We ran PET-MAD-S 1.6 (machine-learned potential) on InAl2F9 (P-3m1) and found that its volume is 13 A^3/atom. When titanium monosilicide (Cmmm) is calculated with WC, the volume is 14 A^3/atom. When SnGeO4 (I41md) is calculated with DFT-PBEsol, the volume is 11 A^3/atom. When zinc-blende ZnSe (F-43m) is calculated with PET-OMat-S (machine-learned potential), the volume is 24 A^3/atom. In experiments on ZnSe (F-43m), the volume is 22.76 Å³/atom (diffraction).